rutile MgF2 (P42/mnm) by r²SCAN+D4 -> mean high-frequency relative permittivity 1.953, n_∞ (orientational average) 1.397, birefringence (n_e − n_o) 0.013; vs measured: electronic permittivity = 1.9 (rutile), refractive index = 1.35 (at 4000 nm), size of the birefringence = 0.012 (single crystal, at 589.3 nm)
BaSrTi2O6 (Fm-3m) by GGA-PBE -> mean high-frequency relative permittivity 6.561, n_∞ (orientational average) 2.562, birefringence (n_e − n_o) 0.000; vs measured: Ba0.5Sr0.5TiO3 (alloy, Pm-3m): electronic permittivity = 5.43 (298 K, square of refractive index, film deposited at 25% OMR, refractive index squared), refractive index = 1.97 (film, at 800 nm)
hexagonal Cs3CuS (P63/mmc, #194) by GGA-PBEsol -> mean high-frequency relative permittivity 4.296
Sn3GeF8 (C2) by GGA-PBE -> mean high-frequency relative permittivity 3.101, n_∞ (orientational average) 1.761
Ga2ScN3 (Cm) by r²SCAN+D3(BJ) -> mean high-frequency relative permittivity 5.832, n_∞ (orientational average) 2.415
cubic Na3SbSe4 (I-43m, #217) by GGA-PBE (remark: doubtful) -> mean high-frequency relative permittivity 6.014, n_∞ (orientational average) 2.452
double perovskite Sr2AlTaO6 (Fm-3m, #225) by GGA-PBE -> mean high-frequency relative permittivity 4.341
tetragonal ThGeO4 (I41/amd, #141) by GGA-PBEsol -> mean high-frequency relative permittivity 4.042, n_∞ (orientational average) 2.011, birefringence (n_e − n_o) 0.083; vs measured: refractive index = 1.954 (at 589 nm, along c, polarizing microscope)
tetragonal Sc2Cd2InGaC4 (I-42m, #121) by GGA-PBE (remark: doubtful) -> mean high-frequency relative permittivity 13.48, n_∞ (orientational average) 3.671
Cs2H4AsPO8 (Pm) by r2SCAN meta-GGA -> mean high-frequency relative permittivity 2.412, n_∞ (orientational average) 1.553
monoclinic Sc2Ti2O7 (C2/m, #12) by DFT-LDA -> mean high-frequency relative permittivity 4.719
Lu2S3 (R-3c) by r²SCAN+D3(BJ) -> mean high-frequency relative permittivity 5.792, n_∞ (orientational average) 2.407, birefringence (n_e − n_o) -0.015
cubic SrPbTi2O6 (Fm-3m, #225) by GGA-PBE -> mean high-frequency relative permittivity 7.437, n_∞ (orientational average) 2.727, birefringence (n_e − n_o) 0.000; vs measured: Pb0.5Sr0.5TiO3 (alloy): refractive index = 2.27 (film, at 532 nm)
tetragonal AsF5 (I4/m, #87) by PBE+D3(BJ) -> mean high-frequency relative permittivity 2.155, n_∞ (orientational average) 1.468, birefringence (n_e − n_o) 0.091
β-Ge3N4 by GGA-PBE -> mean high-frequency relative permittivity 5.259, n_∞ (orientational average) 2.293; vs measured: Ge3N4 (Fd-3m): refractive index = 2.4 (Brillouin scattering combined with laser ultrasonics)
rock-salt NaF (Fm-3m, #225) by DFT-LDA -> mean high-frequency relative permittivity 1.890, n_∞ (orientational average) 1.375, birefringence (n_e − n_o) 0.000; vs measured: electronic permittivity = 1.74 (rocksalt, long-wavelength electronic), refractive index = 1.326 (at 589 nm)